PdAuBi4 (P21/c, #14) by PBEsol -> V/N 26 Å³/atom
Ti5ZnGa2 (100) (I4/mmm, #139), 7.9 Å slab by LDA (remark: doubtful: it includes the strain energy of another functional's geometry) -> γ_surf 2.1 J m-2
Y3C (Immm, #71) by r²SCAN-L -> density of states within about 0.4 eV of the Fermi energy 1.093 states/eV per atom
HfNiCuIn (P-3m1), neutral Ni-on-Cu antisite, 32-atom cell by PBEsol -> density of states within about 0.4 eV of the Fermi energy 0.538 states/eV per atom
Rb2AgPS4 (P-1, #2), neutral missing sulfur atom (site 2 of 4), 32-atom supercell, referenced to the pure elements by HSE06 (remark: doubtful: it includes the strain energy of another functional's geometry) -> defect formation energy 1.5 eV
6R-TaS2 (R3m, #160), tin at the tantalum position (site 2 of 2), site fraction 1/8 by r²SCAN+rVV10 -> length of lattice vector a 3.384 Å, unit-cell edge length c 36.19 Å, avg. dopant–NN distance (6 neighbors) 2.588 Å, relative change in mean atomic volume 3.054 %
GeSi2 (100) (P21/m, #11), H-capped slab of thickness 11.0 Å by HSE06 -> calculated smallest direct gap 1.777 eV, γ (relative to bulk and molecular H2) 0.598 J m-2
Ni3Pd3C2 (C2, #5) by BEEF-vdW -> calculated electronic band gap 0.0 eV
TiNb7 (100) (I4/mmm, #139), 9.2 Å slab by PET-OMAD-S (machine-learned potential) -> γ_surf 2.0 J m-2
MgPb3Sn2Te6 (P-1, #2), neutral missing tellurium atom (next to 2 Mg, 3 Pb and 1 Sn), 36-atom supercell by r2SCAN -> mean outward displacement of first-shell atoms from the defect site -0.094 Å, maximum host-atom displacement 0.596 Å
La2RhIn8 (P4/mmm, #123), silver at the indium position (site 2 of 3), 12.5% Ag substitution by PBEsol -> length of lattice vector a 4.643 Å, unit-cell edge length c 12.23 Å, avg. dopant–NN distance (12 neighbors) 3.258 Å, relative change in mean atomic volume -1.777 %
Hf3Zr4TiN8 (P3m1, #156) by LDA (VWN) -> density of states within about 0.4 eV of the Fermi energy 0.283 states/eV per atom
AcLaS4 (010) (Cm, #8), 10.3 Å slab by HSE06 -> ionisation energy 5.3 eV
TaTi2O6 (P42/mnm, #136) by r2SCAN -> V/N 11 Å³/atom
BaCaPtAl (R3m, #160), gold at the platinum position, 14.3% Au substitution by LDA -> density of states within about 0.4 eV of the Fermi energy 0.918 states/eV per atom
AgCo2NiF8 (100) (Cmmm, #65), 9.9 Å slab by r2SCAN (remark: not the ground state) -> largest atomic spin magnetic moment 2.910 μB
Zr2VSe6 (R-3, #148), nanosheet, 2-layer slab by rVV10 -> density of states within about 0.2 eV of the Fermi energy 0.536 states/eV per atom, spin polarisation of the electronic states near the Fermi level 85.40 %, largest atomic spin magnetic moment 1.252 μB
SrTiVO5 (C2/c, #15), neutral missing oxygen atom (site 3 of 3), 32-atom supercell, referenced to the pure elements by r2SCAN -> defect formation energy 5.0 eV
HfGeO4 (P21212) by MACE-MPA-0 (machine-learned potential) -> V/N 11 Å³/atom [expt.: HfGeO4 (I41/a): volume 10.34 Å³/atom (diffraction)]
BaCa2Au2 (100) (I4/mmm, #139), 9.6 Å slab by MS-PBEl (remark: doubtful: it includes the strain energy of another functional's geometry) -> γ_surf 0.4 J m-2
ramsdellite TiO2 (Pnma), Rh substituting for Ti, 1 in 8 by PBEsol+DMFT -> largest persistent d-electron local moment in the paramagnet 0.787 μB, maximum instantaneous local moment of a d shell 1.405 μB
La2Au4GaGe3 (P-4m2, #115), thallium at the gallium position, site fraction 1/4 by HSE06 -> density of states within about 0.4 eV of the Fermi energy 0.298 states/eV per atom
wurtzite-derived BeSiN2, silver at the beryllium position, site fraction 1/8 by MS1 -> total spin magnetic moment of the cell 1 μB, largest atomic spin magnetic moment 0.323 μB
Sc5Ir4Pd (110) (P4/mmm, #123), 4.5 Å slab by r2SCAN -> mean nearest-neighbour (NN) spacing 2.677 Å, film thickness t from the outermost nuclear positions 2.369 Å, smallest interatomic separation 2.635 Å